## CdZn₄Se₂Te₃ (R3m), uniaxially strained by +1% along [11̄00]
DFT-r2SCAN results
computed band gap: 0.66 eV

## MoWFe₈ (Cmmm)
PBEsol+DMFT results
computed band gap: 0.00 eV

## LaPdAs (F4̄3m)
SCAN+rVV10 results
computed band gap: 0.72 eV

## Na2InBi (Cmcm)
DFT-HSE06 results
computed band gap: 0.00 eV

## AlIn₃P₂AsSb (P1)
HISS results
computed band gap: 1.63 eV

## Hf₂TiSe₄S₂ (P1̄)
HSE03 results
computed band gap: 0.75 eV

## Bi₂OS₂ (C2/m)
DD-r²SCANH results
computed band gap: 2.23 eV
measured: Bi2OS2 (P4/nmm): optical gap = 0.99 eV (from a Tauc plot that assumes a direct transition, at an unstated temperature, by diffuse reflectance, on a powder)

## Mg₂V₂IBr₇ (Cm)
rVV10 results
remark: not the ground state
computed band gap: 1.25 eV

## CdZn₃Te₄ (R3m), uniaxially strained by +1.5% along [112̄0]
TM results
computed band gap: 1.18 eV

## CsK₂InCl₆ (R3), +1% (0001) biaxial strain
LAK results
computed band gap: 4.56 eV

## Ru3As7P5 (P1), +1% uniaxial strain along [010]
PBE0 results
computed band gap: 2.02 eV

## ScHfN₂ (P6₃/mmc)
HISS results
computed band gap: 0.00 eV

## In₂PdNi (P4/mmm), shear strain of +6.75% between the [001] and [100] directions
HSEsol results
computed band gap: 0.00 eV

## SrBi₂Sc₂O₇ (R32)
DD-r²SCANH results
computed band gap: 5.80 eV

## KAgF2 (R-3m)
HSEsol results
computed band gap: 4.06 eV

## CuAuIn₂Te₄ (I4̄)
DFT-HSE06 results
computed band gap: 0.59 eV

## CsAsO₃ (Pmmn)
DFT-PBEsol results
computed band gap: 2.80 eV

## BeSeO4 (I-4)
rSCAN results
computed band gap: 5.13 eV

## Na₂NiZnO₄ (P2/m), uniaxially strained by -1.2% along [100]
PBEsol+DMFT results
computed band gap: 0.00 eV

## CNH6F (R3m)
DD-PBE0 results
computed band gap: 11.34 eV

## CuPt-ordered Ga₂PAs, +1% (0001) biaxial strain
DFT-PBEsol results
computed band gap: 0.84 eV
measured: unstrained Ga2PAs (alloy, F-43m): band gap = 2.0 eV (300 K)

## Ca₄PBiBrCl (P2/m)
DFT-HSE06 results
computed band gap: 1.30 eV

## NbRuSi (I4mm)
DFT-HSE06 results
computed band gap: 0.00 eV
measured: NbRuSi (TiFeSi type, oI36, Ima2): band gap = 0 eV (a metal, no gap)

## Cs2AuCl (Cmcm), +2.4% biaxial strain in the (001) plane, other dimensions held
BEEF-vdW results
remark: doubtful: it relaxed to a cell whose proportions differ from the given one's by over 8%
computed band gap: 2.01 eV